Calculated properties

Ca3Mg2Al (P4/mmm) was studied in r2SCAN, where its electronic density of states near the Fermi level (within about 0.2 eV) equals 0.640 states/eV per atom.
Within PET-OMAD-S (machine-learned potential), a (110)-oriented surface of YScAgZn (F4̄3m, #216) (7.3 Å slab) is found to have a surface energy γ of 1.10 J/m2.
A (010)-oriented surface of URuB₄ (Cmmm, #65) (14.0 Å slab) was studied in HSE06, where its electron work function equals 3.29 eV.
Within HSE06, a (010)-oriented surface of CsNa₂F₃ (Immm, #71) (11.4 Å slab) is found to have a surface energy γ of 0.28 J/m2.
Within r2SCAN, Zr₄SiC₂ (P2₁/m, #11) is found to have a cell parameter a of 3.443 Å, a lattice parameter b of 11.71 Å and a c-axis length of 5.880 Å.
Within HISS, ScInN2 (Pmma) is found to have a theoretical bandgap of 2.48 eV.
Within HSE06, Sb₃Te₄ (Cmmm, #65) is found to have a volume per atom of 33.3 Å^3/atom.
Within r2SCAN, BaCaSr2Cd4 (Pm) is found to have a volumetric mass density of 4.345 g/cm3, a mean nearest-neighbour (NN) spacing of 3.148 Å, a Ba–neighbour distance averaged over the 7 closest atoms of 3.665 Å and a Ca–neighbour distance averaged over the 7 closest atoms of 3.426 Å.
Within mBEEF, a (311)-oriented surface of Ir₂Si (Fm3̄m, #225) (11.8 Å slab) (remark: doubtful: it includes the strain energy of another functional's geometry) is found to have a surface energy γ of 2.61 J/m2.
Co₂Zr₃Si₄ (C2/m, #12) was studied in PBEsol, where its electronic density of states near the Fermi level (within about 0.4 eV) equals 0.606 states/eV per atom, its modulus of rigidity (Hill average) equals 99.93 GPa, its Hill Young's modulus E_H equals 250.9 GPa and its Poisson's ratio from the Hill-averaged bulk and shear moduli equals 0.256.
The point defect Al(Zn) in Ir₂Zn₂Ga (P4/mbm, #127) (on 1 of 12 sublattice sites) was studied in HSE06, where its electronic density of states near the Fermi level (within about 0.4 eV) equals 0.214 states/eV per atom.
In₃Cu₂Co₂Sb₃ (P3m1, #156) was studied in MACE-MPA-0 (machine-learned potential), where its formation enthalpy equals 0.01 eV/atom.
Within HSE06, wurtzite magnesium telluride (P6₃mc, #186) is found to have a theoretical largest energy gap near the Fermi level of 3.338 eV and a theoretical ε(lowest unoccupied) − ε(highest occupied) of 3.338 eV. Measurements on MgTe (P63mc) find a band gap of 3.49 eV (β, wurtzite, direct).
Within TASK, a (001)-oriented surface of arsenopyrite-type iridium pernitride (6.9 Å slab) is found to have an electron work function of 4.33 eV.
Within HSE06, a (001)-oriented surface of V₄Rh (C2/m, #12) (7.9 Å slab) is found to have a theoretical bandgap of 0.00 eV.
The point defect Cs(Ba) (next to 4 Cl and 2 Si) in Ba₄SiCl₄ (C2/m, #12) (on 1 of 12 sublattice sites) was studied in HSE06 (remark: doubtful: it includes the strain energy of another functional's geometry), where its substitution energy E_sub equals 1.42 eV.
A (110)-oriented surface of CaY₈ (I4/mmm, #139) (15.0 Å slab) was studied in HSE06 (remark: doubtful: it includes the strain energy of another functional's geometry), where its surface energy γ equals 1.04 J/m2.
Within HSE06, CaPb₂SnS₄ (P2/m, #10) is found to have a directionally averaged hole effective mass (harmonic mean) of 0.098 m_e.
Within HISS, a (101)-oriented surface of CuAu-type NbIr (9.1 Å slab) (remark: doubtful: it includes the strain energy of another functional's geometry) is found to have a surface energy γ of 2.76 J/m2.
Within r2SCAN, ordered In₀.₅Al₀.₅P (I4̄2d, #122) is found to have a theoretical minimum direct band gap of 1.994 eV. Experimentally, In0.5Al0.5P (alloy, F-43m) has a smallest direct gap of 2.69 eV (film, 5 K).
A (101)-oriented surface of CuInSn (P4₂/mmc, #131) (3.6 Å slab) was studied in HSE12 (remark: doubtful: it includes the strain energy of another functional's geometry), where its surface energy γ equals 0.58 J/m2.
Within SevenNet-l3i5 (machine-learned potential), ScTiO (P4/nmm, #129) (remark: doubtful: it relaxed to a cell whose proportions differ from the given one's by over 8%; without LO-TO splitting) is found to have a highest phonon wavenumber at q = 0 (without LO–TO splitting) of 444 cm-1.
Within r2SCAN, the point defect Ga(Sn) (site 2 of 2) in MgSn₃ (I4/mmm, #139) (on 1 of 24 sublattice sites) is found to have an electronic density of states near the Fermi level (within about 0.4 eV) of 0.464 states/eV per atom.
A (112̄0)-oriented surface of cadmium sulfide (R3m, #160) (4.1 Å slab) was studied in PBEsol, where its EA equals 3.81 eV. When CdS (P63mc) is measured, the electron affinity is 4.5 eV.
The point defect Mg(Ag) in Pd₅AgSi (P4/mmm, #123) (on 1 of 4 sublattice sites) was studied in rev-vdW-DF2 (remark: doubtful: it includes the strain energy of another functional's geometry), where its substitution energy E_sub equals -1.63 eV.
Within r2SCAN+SOC, a (010)-oriented surface of Hf₃Zr₆N (Cmc2₁, #36) (8.4 Å slab) is found to have an electron work function of 3.47 eV.
A sheet of Sn3Se3S (P21/m) (2 layers) was studied in r2SCAN+rVV10, where its mean nearest-neighbour (NN) spacing equals 2.650 Å, its thickness t measured between outermost atomic centres equals 16.29 Å and its avg. interlayer spacing equals 8.813 Å.
The point defect W(Nb) in NbAu₂ (I4/mmm, #139) (on 1 of 9 sublattice sites) was studied in vdW-DF2, where its electronic density of states near the Fermi level (within about 0.4 eV) equals 0.691 states/eV per atom.
A (100)-oriented surface of YIr₂GaSi (P4/nmm, #129) (10.2 Å slab) was studied in HSE06, where its theoretical bandgap equals 0.00 eV.
A (110)-oriented surface of BaZnIn₄ (Cmcm, #63) (4.5 Å slab) was studied in HSE06 (remark: doubtful: it includes the strain energy of another functional's geometry), where its surface energy γ equals 0.58 J/m2.
A (112̄0)-oriented surface of InAlPSb (P3m1, #156) (8.5 Å slab) was studied in r2SCAN, where its ionisation energy equals 5.18 eV.
RuRh₂NiAl₄ (P4mm, #99) was studied in SevenNet-0 (machine-learned potential), where its modulus of rigidity (Hill average) equals 46.78 GPa, its Hill Young's modulus E_H equals 129.3 GPa, its elastic tensor component C11 equals 244.6 GPa, its elastic tensor component C12 equals 176.6 GPa, its elastic tensor component C13 equals 156.0 GPa and its elastic tensor component C33 equals 201.5 GPa.